DFT results

Formula  Symmetry  experiment  Theory  Result
TiTcB4  Immm  -  r2SCAN meta-GGA  calculated band gap 0.00 eV
NiAs-type FeN  P63/mmc  -  r2SCAN meta-GGA  largest atomic moment 2.89 μB; magnetisation 0.00 T; size of the spin polarisation at Fermi level 0.0 %; lead of parallel spins over the best other order -18 meV per magnetic atom
montroydite (HgO)  Pnma  volume 16.07 Å³/atom (diffraction)  rev-vdW-DF2  volume 17.0 Å³/atom
K3V5O14  P31m, trigonal  -  r2SCAN, of the electrons alone, at long wavelengths  refractive index 2.025; birefringence 0.505
Li6Tl2P  Cmmm, orthorhombic  -  r2SCAN meta-GGA  highest vibration at Γ, without the longitudinal shift 464 cm⁻¹; lowest optical vibration 45 cm⁻¹; root-mean-square frequency of the vibrations 264 cm⁻¹
CaPdSb  F-43m  -  r2SCAN meta-GGA  least plasma energy over polarisations 4.68 eV; share of sunlight that a flat surface absorbs 51 %; plasmonic quality −ε1/ε2 at 633 nm 0.00; reflectance at 633 nm 6 %; transmittance of daylight through a film 10 nm thick 77 %; contrast of the reflectance between polarisations at 633 nm 0 points
MgZnGe2As4  I-4, tetragonal  -  r2SCAN+rVV10, averaged at 300 K  mean hole mass 0.35 mₑ
RbInClF  Cc, monoclinic  -  r2SCAN meta-GGA  density 3.54 g/cm³; cohesive energy 3.31 eV/atom
KScO2  P63/mmc, hexagonal  -  r2SCAN+rVV10  volume 13.5 Å³/atom
LaTaO4  Cmc21  -  at 0 K, r2SCAN  largest clamped Pockels coefficient r 14.50 pm/V; largest clamped n³r over the permittivity along the field 3.60 pm/V; clamped n³r in the best direction 149.3 pm/V
LaHgI5  Cm, monoclinic  -  a calculation of effective masses (r2SCAN on HSE06+D3's structure, without spin-orbit coupling)  mean hole mass 2.34 mₑ; density-of-states mass of the electrons 1.23 mₑ; electron mass in the lightest direction 0.45 mₑ; electron mass in the heaviest direction 20.31 mₑ; electrons' distance to the next band at their edge 0.41 eV; density-of-states mass of the holes 3.07 mₑ
BaPbTi2O6  R3m  -  r2SCAN meta-GGA  volume 12.8 Å³/atom